Calculated properties

| Crystal | Symmetry | System | measured | Method | Remark | Result |
|---|---|---|---|---|---|---|
| Sn₃Te₄ | R3̄m | - | - | r2SCAN | - | majority-minus-minority spin polarisation of the current 0.00 %; ħω_p (minimum over directions) 3.28 eV; maximum plasma frequency over all directions 4.01 eV; ρ × λ 22.1 10⁻¹⁶ Ω m²; ρλ along the best axis 17.1 10⁻¹⁶ Ω m²; ρλ along the worst axis 26.0 10⁻¹⁶ Ω m² |
| CaCu₂O₂ | I4₁/amd | - | - | r2SCAN | - | calculated density 5.07 g/cm³; signed distance to the hull of all other phases (positive above) 71 meV/atom; crystal binding energy relative to isolated atoms 4.65 eV/atom |
| KCdAs | Pbca | - | - | r2SCAN | - | ΔHf -0.5 eV/atom |
| WFeSi | F-43m | - | - | HSE06 | - | calculated energy band gap 0.6 eV |
| Hf₃Al₃C₅ | P6₃/mmc | - | - | r2SCAN | - | calculated density 8.60 g/cm³; signed distance to the hull of all other phases (positive above) -4 meV/atom; crystal binding energy relative to isolated atoms 6.89 eV/atom; electronic density of states at the Fermi level N(EF) 0.07 per eV per atom |
| Zn₂ZrTiN₄ | Pc | - | - | r2SCAN | - | shear modulus G 78 GPa; Young's modulus of elasticity 205 GPa |
| ZnN₂O₂F₄ | P2₁/c | (102̄) slab | - | r²SCAN+rVV10 | - | γ_surf 0.3 J/m² |
| Tl₄PbBi₃ | P3m1 | - | - | r2SCAN | - | ρph(300 K) along the best-conducting direction (r2SCAN) 139.16 μΩ cm; resistivity ratio of the least conductive to the most conductive direction at the r2SCAN level 1.83; r2SCAN electron-phonon resistivity at 77 K in the Ziman approximation 40.62 μΩ cm; phonon-limited temperature coefficient of resistivity α (r2SCAN, 300 K) 0.335 % per K; r2SCAN Drude scattering time τ at 300 K 3.3 fs; intraband plasma energy at the r2SCAN level 3.00 eV |
| MnScGaS4 | Pnma | - | - | r2SCAN | - | volume per atom 21 A^3/atom |
| CdAlSiAs₃ | I4̄2d | - | - | HSEsol | - | calculated smallest direct band-gap energy Eg,dir 1.80 eV; calculated density 4.72 g/cm³ |
| Ta₄CN₃ | P6̄m2 | - | - | r2SCAN | - | ΔHf -1.1 eV/atom |
| ordered BeTe₀.₅Se₀.₅ | I4̄2d | - | - | HSE06+D3 | - | ΔHf -0.7 eV/atom |
| Fe3GaAsTe3 | P-3m1 | - | - | r2SCAN | - | calculated density 6.22 g/cm³; signed distance to the hull of all other phases (positive above) 73 meV/atom; crystal binding energy relative to isolated atoms 3.46 eV/atom; electronic density of states at the Fermi level N(EF) 0.24 per eV per atom |
| Pt₃Ge₂Te | Pnma | (031) slab | - | r²SCAN+rVV10 | - | γ_surf 0.9 J/m² |
| ordered GeSe₀.₅S₀.₅ | P2₁/m | carriers: electrons | - | HSE06 | - | HSE06 minimum same-k energy spacing from the lowest conduction band to the next near the conduction band minimum (up to 5 eV) 0.00 eV; in-plane m*e,max/m*e,min (HSE06) 13.3; minimum in-plane me* (HSE06) 0.13 mₑ |
| Ca6La6ScGa12Hf6SbO48 | R-3 | - | - | r²SCANh | - | volume per atom 13 A^3/atom |
| Ba₂FeWO₆ | I4/mmm | - | - | r²SCAN+U | - | total magnetic moment per atom 0.0 μB per atom |
| HfGeS₃ | Pnma | (103) slab | - | r2SCAN | - | γ_surf 0.1 J/m² |
| ScTi4C4O | I4/mmm | - | - | r2SCAN | - | total magnetic moment per atom 0.0 μB per atom |
| SmMoO₃ | Pnma | - | - | r²SCAN+U | 4f moments left out | total magnetic moment per atom 0.0 μB per atom |
| α-NbO₂ | I4₁/a | - | volume = 11.72 Å³/atom (diffraction) | r²SCAN, at 300 K with vibrations | - | V(300 K) from r2SCAN with phonon contributions 11.82 A^3/atom |
| Cu₈GeTeS₅ | Pmn2₁ | - | - | r2SCAN | - | ΔHf -0.2 eV/atom |
| AlSiB₃N₃Te | P3̄ | - | - | r2SCAN | - | calculated density 2.82 g/cm³; signed distance to the hull of all other phases (positive above) 57 meV/atom; crystal binding energy relative to isolated atoms 5.82 eV/atom |
| CsCuZnTe₂ | I4̄m2 | - | - | HSE06 | - | total magnetic moment per atom 0.0 μB per atom |